DFT results

With LAK, we obtain for the (100) facet of silver orthothiophosphate (space group Pmn2_1) (slab thickness = 3.8 Å) a calculated E_gap of 2.14 eV. As measured, bulk Ag3PS4 (Pmn21) has a band gap of 2.43 eV (powder, diffuse reflectance).